1. AuRhO2 in R-3m, under +5.4% shear between [1-100] and [0001]: mBJ median energy of optical excitations 4.347 eV
2. TaFe4Hg in F-43m: SOGGA11 density of states within about 0.2 eV of the Fermi energy 0.802 states/eV per atom, spin polarisation of the electronic states near the Fermi level 5.45 %, maximum local spin moment 1.724 μB
3. SrYAuSe3 in Cmcm: r²SCAN CBM effective mass 0.23 m_0
4. C14H10Br4FeS9 in P-1: LDA magnetic moment 0.13 μB per atom
5. alpha-PbO2-type SnO2, -4.5% equibiaxial strain in (100): rigid-ion Morse (force field) V/N 11.3 Å³/atom; vs observed: unstrained SnO2 (P42/mnm): volume 11.97 Å³/atom (diffraction)
6. ScSb3Se6 in R-3m, +1% equibiaxial strain in (0001): r²SCAN+rVV10 strain energy 1.648 meV atom⁻¹, half-trace of the in-plane stress tensor (compression negative) 1.016 GPa
7. C2H4O2SSe in Pc, under 3 GPa pressure: LDA calculated energy band gap 2.69 eV
8. CdGeP2 in P-4m2: PBEsol V/N 22.2 Å³/atom; vs observed: CdGeP2 (I-42d): volume 22.15 Å³/atom (diffraction)
9. KZnAs in P6_3/mmc: LDA calculated lowest direct bandgap 0.148 eV
10. Mo2SSe2Te in P3m1, ε_biax = +3% in the (0001) plane, all other strains zero: HSE03 calculated lowest direct bandgap 0.543 eV
11. In4NP2As in Pm: GFN1-xTB (tight binding) (remark: without LO-TO splitting) maximum zone-center phonon frequency (no LO-TO splitting) 398 1/cm
12. SrCo3 in R-3m: r²SCAN magnetic moment 1.14 μB per atom
13. W3VSe3Te5 in P3m1: HSE06 magnetic moment 0.09 μB per atom
14. W2Nb3C5 in R-3m: TM (remark: doubtful: it includes the strain energy of another functional's geometry) ΔE_f -0.33 eV/atom
15. FeIn3 in P4_2/mnm, cell parameters taken from RuIn3: HSEsol calculated energy band gap 0.00 eV
16. 1T-HfSe2 in P-3m1, under +3.38% shear between [11-20] and [1-100]: HSE06+D3 calculated energy band gap 0.97 eV; vs observed: unstrained HfSe2 (P-3m1): band gap 1.1 eV
17. Sc2Te2Se in Immm: MACE-MPA-0 (machine-learned potential) bulk elastic modulus 33 GPa
18. NbW2Mo3Co7 in R3m: PBEsol magnetic moment 0.12 μB per atom
19. Ag2AlInS2Te2 in C2: HSE06 mean In-site bond distance (CN = 4) 2.640 Å
20. rutile VO2 in P4_2/mnm, under +2.4% shear between [110] and [001]: r²SCAN mean nearest-neighbor separation 1.906 Å, shortest bond length from V to its first coordination sphere 1.899 Å, largest V–ligand distance in the first coordination shell 1.930 Å
21. MgGa2SiO6 in R3: r²SCAN m_h* (harmonic average over directions) 1.794 m_0, median energy of optical excitations 12.22 eV
22. Mg4ZnSeTe4 in Cm, +2.25% equibiaxial strain in (001): r²SCAN calculated lowest direct bandgap 2.494 eV
23. Ca2CdPBi in Cmc2_1: r²SCAN V/N 27.2 Å³/atom
24. Fe5In2Si in Fmmm: PBEsol (remark: not the ground state) ΔE_f 0.02 eV/atom